InSe (indium monoselenide) [Pnnm, orthorhombic], (001) face, 10.3 Å film by LAK => electron affinity 4.49 eV [measured: InSe (layered, R3m): electron affinity = 4.45 eV (few layers)]
MgKAs (100) surface [P4/nmm, tetragonal], 11.4 Å film by RPBE => electron affinity 2.27 eV
Si3H, freestanding sheet by r2SCAN => electron affinity 3.62 eV
InTe (indium monotelluride) [R3m, rhombohedral], freestanding sheet, 2 layers by HSE06@PBE => electron affinity 3.77 eV
Ga2InP2As (100) surface [Imm2, orthorhombic], 4.0 Å film by BLYP => electron affinity 3.13 eV
PtHfSSe3 [Pm, monoclinic], freestanding sheet, 1 layer by HSEsol (remark: doubtful) => electron affinity 4.65 eV
14H-cadmium iodide, freestanding sheet, 1 layer by HSE06@PBE => electron affinity 3.56 eV
ZrHf2S6 [R-3, rhombohedral], freestanding sheet, 1 layer by HSE06@PBE => electron affinity 4.78 eV
ordered Mg0.2Cd0.8Se (11-20) surface [R3m, rhombohedral], 8.7 Å film by r2SCAN+D3(BJ) => electron affinity 4.17 eV
α-gallium fluoride (10-10) surface, 4.3 Å film by PBE => electron affinity 5.57 eV
rock-salt lead selenide (001) surface, 12.4 Å film by WC => electron affinity 3.50 eV [measured: PbSe (Fm-3m): electron affinity = 4.2 eV]
monoclinic lithium metaborate (010) surface, 8.7 Å film by PBEsol => electron affinity 1.13 eV
ZnHgSeTe (11-20) surface [P3m1, trigonal], 10.8 Å film by PBEsol => electron affinity 4.49 eV
ordered Hf0.5Zr0.5S2 [C2/m, monoclinic], freestanding sheet, 3 layers by rev-vdW-DF2 => electron affinity 5.46 eV
ordered Sn0.25Si0.25Ge0.5 (11-20) surface [R3m, rhombohedral], 6.2 Å film, hydrogen-capped by optB88-vdW => electron affinity 3.24 eV
SiGe5As3P3, freestanding sheet by PBE0@PBE => electron affinity 3.31 eV